DFT results

Crystal	Space group	Case	Theory	Remark	Result	observed
orthorhombic GaBO₂S	#46	-	PBEsol	-	m_e* 0.36 m_0	-
MnZnAl4Te8	C2	-	MACE-MPA-0 (machine-learned potential)	without LO-TO splitting	highest phonon wavenumber at q = 0 (without LO–TO splitting) 320 cm-1	-
Co4HfZrSi4	Cmmm	-	PBE	-	heat of formation -0.8 eV atom⁻¹	-
orthorhombic PbGe₂WO₈	#35	-	LDA	doubtful: it includes the strain energy of another functional's geometry	heat of formation -1.8 eV atom⁻¹	-
orthorhombic HfZrSi₂	#47	-	PBEsol	-	crystal density 7.816 g/cc; mean nearest-neighbour distance 2.722 Å; unit-cell edge length a 3.827 Å; unit-cell parameter b 3.872 Å; unit-cell edge length c 4.672 Å; mean bond length between the Hf site and its 12 nearest neighbours 2.925 Å	-
tetragonal IrLuKO₄	#107	-	vdW-DF-cx	-	calculated energy gap 0.0 eV	-
orthorhombic Co₂Sc₃Ge₃	#63	+1% biaxial strain in the (001) plane	MACE-MPA-0 (machine-learned potential)	-	strain energy per atom 1.825 meV per atom; average in-plane stress (tensile positive) 1.757 GPa	-
theta-TaN	-	-	SevenNet-l3i5 (machine-learned potential)	-	lowest zone-center optical phonon frequency (negative if imaginary) 388.1 cm-1	-
trigonal GeSi₃	#156	-2% biaxial strain in the (10-10) plane	SevenNet-0 (machine-learned potential)	-	V/N 21 A^3/atom	-
orthorhombic Nb₂HfPb₃O₉	#65	+1% uniaxial strain along [010]	PBE	-	unit-cell edge length a 5.776 Å; unit-cell parameter b 17.60 Å; unit-cell edge length c 4.099 Å; crystal density 9.003 g/cc; mean nearest-neighbour distance 2.209 Å; shortest Nb–neighbor distance in the first coordination shell 2.023 Å	-
rhombohedral NbNa₂NO₆	#155	at 10 GPa	PBEsol	-	volume change -21.08 %	-
orthorhombic ZnCu₃Mn₂F₁₂	#65	-	PBE+U	-	heat of formation -2.3 eV atom⁻¹	-
tetragonal ZrSe₂	#137	-	PBE+D3(BJ)	-	calculated minimum direct band gap 0.511 eV	ZrSe2 (P-3m1): smallest direct gap 1.61 eV
alpha-MoTe₂	-	-1% biaxial strain in the (0001) plane	HSE06@PBE	-	calculated minimum direct band gap 1.618 eV	unstrained MoTe2 (P63/mmc): smallest direct gap 1.03 eV (room-temperature photoluminescence)
DyFeCo4	P-6m2	-	LAK	doubtful	D(E) averaged from about 0.2 eV below to about 0.2 eV above E_F 1.359 states/eV per atom	-
rhombohedral Be₂Mg₂TeSe₃	#160	-	PET-OMat-S (machine-learned potential)	without LO-TO splitting	highest phonon wavenumber at q = 0 (without LO–TO splitting) 524 cm-1	-
Co	Fm-3m	-	LAK	-	density of states at the Fermi level 0.624 states/eV per atom; mean Fermi velocity ⟨v_F⟩ 5.427 10⁵ m/s; spin polarization near E_F -60.51 %; polycrystalline shear modulus in the Voigt-Reuss-Hill approximation 93.96 GPa; aggregate Young's modulus Y (VRH) 240.8 GPa; c11 241.3 GPa	Young's modulus 199.7 GPa (β (fcc), 298 K), C11 225 GPa (298 K); Co (P63/mmc): shear modulus 76.3 GPa
rhombohedral GeBi₂Te₄	#166	-2% biaxial strain in the (0001) plane	rVV10	-	unit-cell edge length a 4.346 Å; unit-cell edge length c 42.75 Å; crystal density 7.129 g/cc; mean nearest-neighbour distance 3.070 Å; shortest Te–neighbor distance in the first coordination shell 3.042 Å; distance from Te to its farthest first-shell neighbor 3.307 Å	unstrained GeBi2Te4 (trigonal, R-3m): a = 4.322 Å, density 7.512 g/cm³ (calculated from X-ray cell)
MoSe₂	-	two-dimensional (2D) nanosheet	PBE	-	average two-dimensional elastic modulus E_2D 103.7 N/m	-
rhombohedral MoCrC₂	#166	-1% biaxial strain in the (0001) plane	MACE-MPA-0 (machine-learned potential)	-	V/N 9 A^3/atom	-
tetragonal CuSmLaO₄	#107	-	PBE	-	heat of formation -2.5 eV atom⁻¹	-
rhombohedral Ta₂LiNaO₆	#146	-3% uniaxial strain along [1-100]	PBEsol	-	strain energy per atom 6.898 meV per atom; tension-positive uniaxial stress -6.243 GPa	-
tetragonal AlScN₂	#123	-0.8% biaxial strain in the (110) plane	LDA	without LO-TO splitting	highest phonon wavenumber at q = 0 (without LO–TO splitting) 673 cm-1	-
lithiophilite (MnLiPO₄)	-	-	PBEsol	not the ground state	unit-cell edge length a 10.39 Å; unit-cell parameter b 6.078 Å; unit-cell edge length c 4.719 Å; crystal density 3.497 g/cc; mean nearest-neighbour distance 1.708 Å	a = 10.46, b = 6.1, c = 4.744 Å (diffraction, on the paper's own axes), density 3.34 g/cm³ (lithiophilite)